BeZn<sub>3</sub>S<sub>4</sub> in P-43m by PBE -> static dielectric constant ε<sub>0</sub> 8.9
zirconium titanate in I4<sub>1</sub>/a by PBEsol -> static dielectric constant ε<sub>0</sub> 33.3; vs experiment: ZrTiO4 (Pbcn): static permittivity 42 (microwave range)
La<sub>2</sub>ScAlO<sub>6</sub> in R-3 by PBEsol -> static dielectric constant ε<sub>0</sub> 34.3
double perovskite Ba<sub>2</sub>LiReO<sub>6</sub> by PBE -> static dielectric constant ε<sub>0</sub> 30.9
ZrSn<sub>3</sub>C<sub>4</sub> in P-43m by PBEsol -> static dielectric constant ε<sub>0</sub> 16.1
GeSi<sub>5</sub>N<sub>8</sub> in Pm by PBEsol -> static dielectric constant ε<sub>0</sub> 8.5
Sc<sub>3</sub>AlN<sub>4</sub> in P-43m by PBEsol -> static dielectric constant ε<sub>0</sub> 12.0
GeSi<sub>5</sub> in Imm2 by PBE (remark: doubtful) -> static dielectric constant ε<sub>0</sub> 13.7
HZO in P2<sub>1</sub> by PBEsol -> static dielectric constant ε<sub>0</sub> 18.9; vs experiment: Hf0.5Zr0.5O2 (orthorhombic Pca2_1 (ferroelectric), Pca21): static permittivity 32 (film, 10 nm, 300 K, capacitance-electric field measurement)
Sn<sub>3</sub>Ge<sub>2</sub>SiN<sub>8</sub> in Pm by PBEsol (remark: doubtful) -> static dielectric constant ε<sub>0</sub> 15.0
CaAl<sub>2</sub>SnO<sub>6</sub> in R-3 by PBEsol -> static dielectric constant ε<sub>0</sub> 9.0
perovskite potassium magnesium trifluoride in Pm-3m by r2SCAN+D3(BJ) -> static dielectric constant ε<sub>0</sub> 6.0; vs experiment: static permittivity 5.39 (single crystal, infrared reflectivity at room temperature)
zinc-blende beryllium sulphide by PBEsol -> static dielectric constant ε<sub>0</sub> 7.3
Li8S3O in Pm-3m by PBE -> static dielectric constant ε<sub>0</sub> 11.9
Al<sub>2</sub>ZnO<sub>4</sub> spinel by PBE -> static dielectric constant ε<sub>0</sub> 9.3; vs experiment: static permittivity 8.5 (spinel, ceramic, at microwave frequency)
Sr<sub>2</sub>SeS in P4/mmm by PBE -> static dielectric constant ε<sub>0</sub> 12.6
cubic strontium chloride by PBEsol -> static dielectric constant ε<sub>0</sub> 7.8; vs experiment: static permittivity 9.19 (298 K)
zinc-blende CdS in F-43m by PBEsol (remark: doubtful) -> static dielectric constant ε<sub>0</sub> 10.0; vs experiment: CdS (wurtzite, zincblende): static permittivity 8.9 (300 K)
magnesium metagermanate ilmenite by PBEsol -> static dielectric constant ε<sub>0</sub> 10.7; vs experiment: MgGeO3 (Pbca): static permittivity 6.8 (polycrystal, microwave dielectric measurement)
In<sub>2</sub>VPO<sub>8</sub> in Amm2 by PBEsol -> static dielectric constant ε<sub>0</sub> 9.2
Al<sub>3</sub>PAsSb in P3m1 by PBEsol (remark: doubtful) -> static dielectric constant ε<sub>0</sub> 12.1
InGa<sub>2</sub>Al<sub>3</sub>P<sub>6</sub> in Cm by PBEsol -> static dielectric constant ε<sub>0</sub> 11.7
SiGe<sub>2</sub>N<sub>4</sub> in Imma by PBEsol -> static dielectric constant ε<sub>0</sub> 14.1
brucite H<sub>2</sub>MgO<sub>2</sub> by PBE+D3(BJ) -> static dielectric constant ε<sub>0</sub> 7.8; vs experiment: static permittivity 8.9 (brucite)
K<sub>2</sub>AgBi in Cmcm by PBE (remark: doubtful) -> static dielectric constant ε<sub>0</sub> 14.3
ZrGeSi<sub>4</sub>N<sub>8</sub> in Pm by PBE -> static dielectric constant ε<sub>0</sub> 10.5
Y2Al3In3N8 in Cmm2 by PBE -> static dielectric constant ε<sub>0</sub> 12.3
chalcopyrite Ga2PAs in I-42d by PBEsol (remark: doubtful) -> static dielectric constant ε<sub>0</sub> 14.1
Zn<sub>4</sub>Te<sub>2</sub>SeS in P-42m by PBEsol (remark: doubtful) -> static dielectric constant ε<sub>0</sub> 11.1
Ca2ZnN2 in I4/mmm by r²SCAN -> static dielectric constant ε<sub>0</sub> 14.1
BaSrZrTiO<sub>6</sub> in F-43m by PBE -> static dielectric constant ε<sub>0</sub> 346.2
wurtzite boron phosphide by PBEsol (remark: doubtful) -> static dielectric constant ε<sub>0</sub> 9.4; vs experiment: BP (F-43m): static permittivity 11